| compound | space group | case | measured | theory | remark | result |
|---|---|---|---|---|---|---|
| Ti₄MoCN₄ | #160 | - | - | PW91 | - | ΔH<sub>f</sub> -1.60 eV atom⁻¹ |
| V2O3 | R-3m | +1.6% biaxial strain in the (0001) plane | - | DFT (PBE) | - | electronic density of states near the Fermi level (within about 0.2 eV) 0.417 states/eV per atom |
| MnS<sub>2</sub>Zn | Cm, #8 | biaxial ε<sub>∥</sub> = -1%, (010) plane | - | PET-OMat-S (machine-learned potential) | - | E<sub>strain</sub> 1.372 meV/atom; avg. in-plane stress (+ = tension) -1.060 GPa |
| FeLiO<sub>6</sub>Zr<sub>2</sub> | Amm2, #38 | - | - | PET-OMat-S (machine-learned potential) | not the ground state | average volume per atom 14.3 A^3/atom |
| GaP | R-3m | - | GaP (zinc blende, F-43m): bulk modulus 87.5 GPa (single crystal, single-crystal XRD in diamond anvil cell) | GFN1-xTB (tight binding) | - | B<sub>0</sub> 60 GPa |
| HfSnS2Se2 | Cm | +1.6% biaxial strain in the (001) plane | - | DFT (PBEsol) | - | average volume per atom 24.9 A^3/atom |
| CdHgTe2 | P3m1 | - | - | PET-MAD-S 1.6 (machine-learned potential) | - | B<sub>0</sub> 39 GPa |
| Mn2Ta2O7 | Fd-3m | +1.6% biaxial strain in the (001) plane, other dimensions held | - | DFT (PBE) | not the ground state | harmonic average of the effective mass of holes over crystal directions 1.979 m_0; maximum atom-resolved spin moment 4.559 μB; E<sub>strain</sub> 6.292 meV/atom; avg. in-plane stress (+ = tension) 5.277 GPa |
| LuGaO3 | Cm | - | - | SevenNet-0 (machine-learned potential) | without LO-TO splitting | highest phonon wavenumber at q = 0 (without LO–TO splitting) 766 cm⁻¹ |
| beta-quartz O<sub>2</sub>Si | - | - | volume 13.23 Å³/atom (diffraction) | r2SCAN meta-GGA | - | average volume per atom 13.6 A^3/atom |
| S<sub>4</sub>TaW | - | two-dimensional crystal, strained +1.5% along both in-plane axes | - | PET-MAD-S 1.6 (machine-learned potential) | - | softest optical mode frequency at q = 0 (negative if unstable) 109.5 cm⁻¹ |
| GaBP2 | P-4m2 | on the lattice of AlBP2 | - | DFT (PBEsol) | without LO-TO splitting | highest phonon wavenumber at q = 0 (without LO–TO splitting) 665 cm⁻¹ |
| CoNiO<sub>3</sub> | R-3, #148 | - | - | r2SCAN meta-GGA | - | maximum atom-resolved spin moment 1.580 μB |
| NbP<sub>2</sub>Ta | C2/m, #12 | - | - | MACE-MPA-0 (machine-learned potential) | - | Voigt–Reuss–Hill shear modulus 63.84 GPa; E<sub>Hill</sub> 167.3 GPa; ν (Hill average) 0.311; longitudinal wave velocity of the polycrystalline aggregate 5.210 km s⁻¹; polycrystalline shear wave velocity 2.731 km s⁻¹; θ<sub>D</sub> from elastic constants 358.8 K |
| Ge7Si3 | R3m | -1% uniaxial strain along [11-20] | - | DFT (PBEsol) | - | average volume per atom 21.7 A^3/atom |
| rock-salt RbH | Fm-3m | - | band gap 4.91 eV (powder, optical transmission) | DFT (PBEsol) | - | calculated band gap 2.70 eV |
| Na<sub>2</sub>S<sub>2</sub>Zn | P2<sub>1</sub>/c, #14 | - | - | WC | - | calculated band gap 2.16 eV |
| alpha-H<sub>2</sub>NNa | - | - | - | PBEsol+D3(BJ) | - | calculated smallest valence-to-conduction band gap at the same k-point 1.997 eV |
| GeSi | Imm2, #44 | - | - | revPBE | doubtful: it includes the strain energy of another functional's geometry | ΔH<sub>f</sub> 0.03 eV atom⁻¹ |
| tetragonal CaO<sub>3</sub>Ti perovskite | - | - | volume 11.76 Å³/atom (298 K, diffraction) | DFT (PBE) | - | average volume per atom 11.5 A^3/atom |
| AlInSb<sub>2</sub> | P3m1, #156 | - | - | DFT (PBE) | - | elastic stiffness c33 88.77 GPa; elastic stiffness c44 18.83 GPa |
| GeMgO<sub>2</sub> | P4mm, #99 | - | - | HSE06@PBE | - | calculated band gap 2.03 eV |
| Al<sub>3</sub>As<sub>4</sub>B<sub>3</sub>P<sub>2</sub> | Amm2, #38 | - | - | PBE+D3(BJ) | doubtful: the gap is so narrow that the bands may be inverted | harmonic average of the effective mass of holes over crystal directions 0.526 m_0 |
| ScInAlN3 | Imm2 | - | - | RPBE | doubtful: it includes the strain energy of another functional's geometry | ΔH<sub>f</sub> -0.60 eV atom⁻¹ |
| BiSbSeTe<sub>2</sub> | Cm, #8 | [100] axis strained uniaxially by -0.8% | - | r²SCAN+D3(BJ) | - | average volume per atom 31.9 A^3/atom |
| Zr3Co3GeSi2 | P-6 | - | - | SevenNet-l3i5 (machine-learned potential) | - | average volume per atom 15.1 A^3/atom |
| monoclinic KO3Cl | P21/m | - | formation enthalpy -397.73 kJ/mol (298.15 K) | PBEsol+D3(BJ) | doubtful: it includes the strain energy of another functional's geometry | ΔH<sub>f</sub> -0.89 eV atom⁻¹ |
| CdI2-type NiO<sub>2</sub> | - | biaxial ε<sub>∥</sub> = -1.5%, (0001) plane | - | PET-OMAD-S+D3(BJ) (machine-learned potential) | - | average volume per atom 9.6 A^3/atom |
| Bi<sub>2</sub>Ca | Cmcm, #63 | - | - | r2SCAN meta-GGA | - | ΔH<sub>f</sub> -0.62 eV atom⁻¹ |
| S<sub>3</sub>SeW<sub>2</sub> | P-6m2, #187 | ordered, space group P-6m2, 20% unlike pairs | - | HSE06 hybrid DFT | doubtful: it includes the strain energy of another functional's geometry | total-energy difference E − E(ordered P3m1) 0.689 meV/atom |
| Ca4SnBi | P4mm | - | - | PET-MAD-S 1.6 (machine-learned potential) | - | elastic stiffness c44 19.91 GPa; ν (Hill average) 0.215; longitudinal wave velocity of the polycrystalline aggregate 3.764 km s⁻¹; polycrystalline shear wave velocity 2.267 km s⁻¹; θ<sub>D</sub> from elastic constants 232.2 K |
| MoS<sub>4</sub>Sn | Imma, #74 | - | - | r2SCAN meta-GGA | doubtful: it includes the strain energy of another functional's geometry | ΔH<sub>f</sub> -0.52 eV atom⁻¹ |